Simulation summary

Q: What does MACE-MPA-0 (machine-learned potential) give for MnCoPd3Pt3 in Pmm2 (+2.25% shear strain between [010] and [100])?
A: The strain energy is 2.500 meV per atom and the shear stress is 2.376 GPa.

Q: What does SevenNet-l3i5 (machine-learned potential) give for Cd2BeSSe2 in I-4m2?
A: The Hill shear modulus is 19.21 GPa, the E_VRH is 51.63 GPa, the C11 is 82.92 GPa, the C12 is 28.13 GPa, the C13 is 48.61 GPa and the C33 is 86.03 GPa.

Q: What does LDA give for ZnGeN2 in P21/c (-1.5% biaxial strain in the (001) plane)?
A: The calculated Eg is 1.84 eV.
Experimentally, unstrained ZnGeN2 (Pna21) has a band gap of 3.2 eV.

Q: What does PET-MAD-S 1.6 (machine-learned potential) give for a 2D form of ZrSeTe?
A: The E_form is -1.16 eV per atom.

Q: What does CHGNet 0.3.0 (machine-learned potential) give for Nb7Ni6 μ phase (+3% biaxial strain in the (0001) plane)?
A: The mean atomic volume is 15.0 Å3/atom.

Q: What does PET-OMat-S (machine-learned potential) give for BaCeO2F2 in R3m (-1% biaxial strain in the (10-10) plane)?
A: The mean atomic volume is 16.8 Å3/atom.

Task: estimate the PBEsol result for rhombohedral BiFeO3 in R3c (+3.6% biaxial strain in the (0001) plane).
Answer: mean atomic volume 12.6 Å3/atom
In the lab, unstrained BiFeO3 (R3c) shows a volume of 12.36 Å³/atom (296 K, diffraction).

Q: What does r2SCAN give for Be in P63/mmc?
A: The calculated density is 1.889 g/cm3, the nearest-neighbor distance averaged over all atoms is 2.210 angstrom, the a-axis length is 2.267 angstrom, the c-axis lattice parameter is 3.561 angstrom and the minimum pair distance r_min around Be sites is 2.210 angstrom.
Measurements on Be (P63/mmc) find a density of 1.8 g/cm³ (hcp) and a = 2.27, c = 3.59 Å (hexagonal).

Task: estimate the PBE result for RuIrSi4 in R-3m (+1% biaxial strain in the (0001) plane).
Answer: density of electronic states g(E) within roughly 0.2 eV on either side of the Fermi level 0.536 states/eV per atom, strain energy 1.062 meV per atom and average in-plane stress (σxx + σyy)/2 (tensile > 0) 0.856 GPa

Task: estimate the LDA result for V2RuCoGe2 in Pmn21.
Answer: density of electronic states g(E) within roughly 0.4 eV on either side of the Fermi level 1.018 states/eV per atom

Task: estimate the PET-OMat-S (machine-learned potential) result for Sc2InAl2N5 in R3m (R3m order with 12% unlike pairs).
Answer: K0 201 GPa

Task: estimate the PBE result for Rb2TeCl3Br3 in R3m (on the lattice of K2TeCl3Br3).
Answer: calculated Eg (direct) 2.341 eV